{"formula": "Si: silicon with 2 Cu and 1 H added, and 1 Si removed, in charge state +1, structure 7ef4f9", "xc": "Our DFT code (PBEsol)", "energy referenced to the starting point [eV]": -0.71}
{"formula": "Fe₂AlSi₃(201) surface", "sg": "P4/nmm", "xc": "r2SCAN", "r2SCAN molecular adsorption energy of H₂ [eV]": -0.69}
{"formula": "ErNiC₂", "sg": "Amm2", "xc": "r2SCAN", "remark": "4f moments left out", "magnetization M [μ_B/atom]": 0.00}
{"formula": "Ag₂SiSe₃", "sg": "Cmc2₁", "xc": "r2SCAN+rVV10", "magnetization M [μ_B/atom]": 0.00}
{"formula": "SiO2: α-quartz with 2 C, 1 N and 1 H added, and 2 Si removed, structure 2ba3c6", "xc": "Our DFT code (PBEsol)", "energy referenced to the starting point [eV]": -0.14}
{"formula": "BaLaAu(0001) surface", "sg": "P6₃/mmc", "xc": "r2SCAN+rVV10", "remark": "perhaps lowered by a distortion", "surface energy γ [J/m²]": 0.45}
{"formula": "CsYBe₄N₄(001) surface", "sg": "P4/nbm", "case": "alternate slab termination", "xc": "r2SCAN+rVV10", "remark": "may be polar", "surface energy γ [J/m²]": 1.01}
{"formula": "Ni₂NbAl", "sg": "Fm3̄m", "xc": "r2SCAN", "E_f [eV/atom]": -0.45}
{"formula": "AlGaP₂ with its anion plane in contact with +0% strained silicon", "xc": "VASP (LAK)", "remark": "positive if it keeps its carrier in the second material", "valence-band lineup [eV]": 0.282, "conduction band offset (CBO) [eV]": 0.844}
{"formula": "SrPd₃", "sg": "Pm3̄m", "xc": "r2SCAN", "E_f [eV/atom]": -0.37}
{"formula": "Rh on Rh(100), at 600 K and 0.05 ML/s", "xc": "PBE barriers and bonds in kinetic Monte Carlo", "log10(island count per cm2)": 12.27, "uncovered fraction of the seed surface after depositing 1 ML [%]": 9.75}
{"formula": "BaP₃", "sg": "C2/m", "xc": "DD-r2SCANH with spin-orbit coupling", "theoretical band gap [eV]": 1.31}
{"formula": "K4OBr2", "sg": "I4/mmm", "xc": "r2SCAN", "density [g/cm^3]": 2.52, "energy above the convex hull of competing phases [meV/atom]": -1, "energy of cohesion [eV/atom]": 2.92}
{"formula": "CuZn₄", "sg": "P3̄m1", "xc": "r2SCAN", "density [g/cm^3]": 8.05, "energy above the convex hull of competing phases [meV/atom]": 50, "energy of cohesion [eV/atom]": 1.98, "density of states at the Fermi level [per eV per atom]": 0.19}
{"formula": "Cu₂TiF₆", "sg": "P3̄1m", "xc": "r2SCAN+rVV10", "E_f [eV/atom]": -2.56}
{"formula": "PbCuTaS4", "sg": "I-4", "xc": "HSE06", "theoretical band gap [eV]": 1.46}
{"formula": "ZnSb₂O₄", "sg": "P4₂/mbc", "xc": "HSE06", "theoretical direct band gap [eV]": 3.68}
{"formula": "La2PTe", "sg": "R-3m", "xc": "PBE", "density [g/cm^3]": 5.90, "energy above the convex hull of competing phases [meV/atom]": -78, "energy of cohesion [eV/atom]": 5.26, "density of states at the Fermi level [per eV per atom]": 0.48}
{"formula": "LaYAl₂O₆", "sg": "Imm2", "xc": "r2SCAN", "density [g/cm^3]": 5.94, "energy above the convex hull of competing phases [meV/atom]": 29, "energy of cohesion [eV/atom]": 6.83}
{"formula": "AlSb, doped with 10^20.4 cm⁻³ Hg, grown at 900 °C with anion share 0.95", "xc": "VASP (PBEsol)", "log₁₀ of the valence-band hole concentration in cm⁻³": 20.39, "μ − μ_sat [eV]": 0.203}
{"formula": "A15 Nb₃Si", "xc": "r2SCAN", "theoretical band gap [eV]": 0.00, "experimental value": "band gap 0 eV (A15, a metal, no gap)"}
{"formula": "ZrCo₂SiC", "sg": "Cmcm", "xc": "r2SCAN", "atomic volume [Å³ per atom]": 12.0}
{"formula": "Cd₂Br₃", "sg": "P3̄m1", "xc": "r2SCAN+rVV10", "atomic volume [Å³ per atom]": 32.0}
{"formula": "α-LiGaO2", "sg": "R-3m", "case": "(10-14) surface", "xc": "r2SCAN+rVV10", "surface energy γ [J/m²]": 1.08}
{"formula": "BaPdTl", "sg": "C2/m", "xc": "r2SCAN", "atomic volume [Å³ per atom]": 28.8}
{"formula": "GaN: GaN with 1 C added and 2 N removed, in charge state −1, structure 284848", "xc": "Our DFT code (PBEsol)", "energy referenced to the starting point [eV]": -4.18}
{"formula": "Cs₂KYF₆", "sg": "Fm3̄m", "xc": "r2SCAN", "atomic volume [Å³ per atom]": 21.0, "experimental value": "volume 21.06 Å³/atom (diffraction)"}
{"formula": "SrCu₂", "sg": "P6/mmm", "xc": "PBE", "density [g/cm^3]": 5.26, "energy above the convex hull of competing phases [meV/atom]": 15, "energy of cohesion [eV/atom]": 2.96, "density of states at the Fermi level [per eV per atom]": 0.38}
{"formula": "CsLuTe₂", "sg": "P3̄m1", "xc": "r2SCAN+rVV10", "density [g/cm^3]": 6.19, "energy above the convex hull of competing phases [meV/atom]": 22, "energy of cohesion [eV/atom]": 4.15}
{"formula": "SrSc₂Se₄", "sg": "Cmcm", "xc": "r2SCAN+rVV10", "magnetization M [μ_B/atom]": 0.00}
{"formula": "marcasite-type NiAs₂", "xc": "r2SCAN+rVV10", "E_f [eV/atom]": -0.30}
{"formula": "orthorhombic KNbO₃(011) surface", "xc": "r2SCAN+rVV10", "remark": "may be polar", "surface energy γ [J/m²]": 1.02}